DFT results

Compound  lab value  Functional  Volume [Å³/atom]
rutile tin dioxide  volume 11.92 Å³/atom (diffraction)  rigid-ion Morse (force field)  12